DFT results

Within r2SCAN, TiV3Co2AlB12 (Imm2) is found to have a bulk modulus of 279 GPa.

Within r2SCAN, Mg2Ta8VBe36C28 (P4/mmm) is found to have a bulk modulus of 221 GPa.

IrCuZn3 (Cmmm) was studied in r2SCAN, where its bulk modulus equals 163 GPa.

Within r2SCAN, Cm6NiTe2 (P-62m) is found to have a bulk modulus of 56 GPa.

Mn4Be (Pm-3m) was studied in r2SCAN, where its bulk modulus equals 37 GPa.

PbGe3TeSe3 (Pm-3m) was studied in r²SCAN+rVV10, where its bulk modulus equals 58 GPa.

PbMgCd4O2(OH)6F4 (Pm) was studied in r²SCAN+rVV10, where its bulk modulus equals 95 GPa.

Within r2SCAN, orthorhombic SrCuO2 is found to have a bulk modulus of 101 GPa.

Within r²SCAN+rVV10, AgCd2InS4 (Pmn21) is found to have a bulk modulus of 62 GPa.

Rb3K(BF4)4 (P21/m) was studied in r2SCAN, where its bulk modulus equals 21 GPa.

SrHgSn (P63mc) was studied in r²SCAN+rVV10, where its bulk modulus equals 44 GPa.

YCr2SiC (Cmcm) was studied in r2SCAN, where its bulk modulus equals 114 GPa.

Sc3Nb2Fe8Zn2 (I-4) was studied in r2SCAN, where its bulk modulus equals 122 GPa.

Within r2SCAN, CoSbTe (Pmn21) is found to have a bulk modulus of 100 GPa.

CuHg2NiO4 (P2/c) was studied in r2SCAN, where its bulk modulus equals 117 GPa.

MgFeV4O12 (P2/m) was studied in r²SCAN+U, where its bulk modulus equals 59 GPa.

Li2Y2Ge2Mo9O24 (R3m) was studied in r²SCAN+rVV10, where its bulk modulus equals 90 GPa.

Within r2SCAN, MnZn2 (I4/mmm) is found to have a bulk modulus of 99 GPa.

orthorhombic antiperovskite Ba3SiO was studied in r2SCAN, where its bulk modulus equals 41 GPa.

Within r²SCAN+U, CuNiO2 (I41/amd) is found to have a bulk modulus of 179 GPa.

α-magnesium sulphate was studied in r²SCAN+rVV10, where its bulk modulus equals 81 GPa. Experiment gives MgSO4 (Cmcm) a bulk modulus of 64.11 GPa (neutron powder diffraction to 6.4 GPa at room temperature).

Within r²SCAN+rVV10, Cs2MgTe2 (P-4m2) is found to have a bulk modulus of 21 GPa.

Within r²SCAN+U+rVV10, ScV2O6 (Cm) is found to have a bulk modulus of 51 GPa.

Within r²SCAN+U, CuBeO2 (P42/mmc) is found to have a bulk modulus of 194 GPa.